{"formula": "NdCo2In", "sg": "Pmma", "xc": "PBEsol", "electrical resistivity at 300 K [μΩ-cm]": 47.0}
{"formula": "Ni₂Zn₃Ge", "sg": "Fd-3m, no. 227", "xc": "r2SCAN", "electrical resistivity at 300 K [μΩ-cm]": 17.0}
{"formula": "Ca₂PtGe₃", "sg": "P6/mmm, no. 191", "xc": "r2SCAN", "electrical resistivity at 300 K [μΩ-cm]": 33.0}
{"formula": "FeNi₄", "sg": "I4/m, no. 87", "xc": "PBEsol", "electrical resistivity at 300 K [μΩ-cm]": 2.3, "observed": "FeNi4 (fcc solid solution, Fm-3m): resistivity 14.5 μΩ cm (295 K)"}